First-principles data

According to optB86b-vdW, AlAs has an a of 5.697 Å. When it is measured, a = 5.662 Å (cubic).
At the PBE+D3 level, MoI<sub>2</sub> (Cmce) shows an a of 15.589 Å, a lattice parameter b of 12.528 Å and a lattice constant c of 12.523 Å. As measured, it has a = 15.803, b = 12.562, c = 12.562 Å (diffraction, on the paper's own axes).
According to HSE06+D3, calcite-type FeBO<sub>3</sub> (R-3c) (remark: D3 may have made this false) has an a of 4.604 Å and a lattice constant c of 14.429 Å. When it is measured, a = 4.626, c = 14.493 Å (diffraction).
According to HSEsol, stephanite (Ag<sub>5</sub>SbS<sub>4</sub>) has an a of 7.693 Å, a lattice parameter b of 12.287 Å and a lattice constant c of 8.662 Å. Experiment gives it a = 7.833, b = 12.458, c = 8.527 Å (diffraction, on the paper's own axes).
At the revTPSS level, CsSmCdSe<sub>3</sub> (Cmcm) shows an a of 4.323 Å, a lattice parameter b of 16.187 Å and a lattice constant c of 11.213 Å. When it is measured, a = 4.3, b = 15.779, c = 11.201 Å (153 K, diffraction, on the paper's own axes).
According to optB86b-vdW, ThOS (P4/nmm) has an a of 3.963 Å and a lattice constant c of 6.757 Å. As measured, it has a = 3.958, c = 6.747 Å (100 K, diffraction).
At the PBE level, NaLiHSiB3O8 (P21/c) shows an a of 6.843 Å, a lattice parameter b of 13.998 Å, a lattice constant c of 7.806 Å and a β angle of 124.45 deg.
At the B3LYP level, α-cadmium sulphate shows an a of 6.543 Å, a lattice parameter b of 4.869 Å and a lattice constant c of 4.900 Å. In experiments on it, a = 6.558, b = 4.698, c = 4.719 Å (diffraction, on the paper's own axes).
According to B3LYP, roquesite (CuInS<sub>2</sub>) has an a of 5.647 Å and a lattice constant c of 11.360 Å. Experimentally, it has a = 5.514 Å (chalcopyrite).
At the LDA level, SmNbO4 (C2/c) shows an a of 7.022 Å, a lattice parameter b of 10.977 Å, a lattice constant c of 5.059 Å and a β angle of 130.69 deg. Experimentally, SmNbO4 (C2/c) has b = 11.18 Å (powder XRD, on the paper's own axes).
According to PBE, Hg<sub>3</sub>Se<sub>2</sub>Br<sub>2</sub> (C2/m) has an a of 19.104 Å, a lattice parameter b of 9.659 Å, a lattice constant c of 9.774 Å and a β angle of 90.51 deg. Measurements on it find a = 17.529, b = 9.408, c = 9.775 Å (on the paper's own axes).
According to PBE+U, jamesonite Pb<sub>4</sub>FeSb<sub>6</sub>S<sub>14</sub> (remark: it relaxed far from the starting structure) has an a of 4.083 Å, a lattice parameter b of 19.577 Å, a lattice constant c of 16.076 Å and a β angle of 93.42 deg.
At the HSE06 level, GdScS<sub>3</sub> (Pnma) shows an a of 7.041 Å, a lattice parameter b of 9.522 Å and a lattice constant c of 6.422 Å. In the lab, GdScS3 (Pnma) shows a = 7.036, b = 9.457, c = 6.383 Å (diffraction, on the paper's own axes).
According to SCAN, Cd<sub>4</sub>As<sub>2</sub>Br<sub>3</sub> (Pa-3) has an a of 12.697 Å. Experimentally, Cd4As2Br3 (Pa-3) has a = 12.625 Å (150 K, diffraction).
According to BEEF-vdW, ScAu<sub>2</sub> (I4/mmm) has an a of 3.591 Å and a lattice constant c of 8.915 Å. As measured, it has a = 3.508, c = 8.725 Å (MoSi2 type).
At the optB86b-vdW level, B1 LiBr shows an a of 5.453 Å. In the lab, it shows a = 5.49 Å (NaCl structure, x-ray diffraction).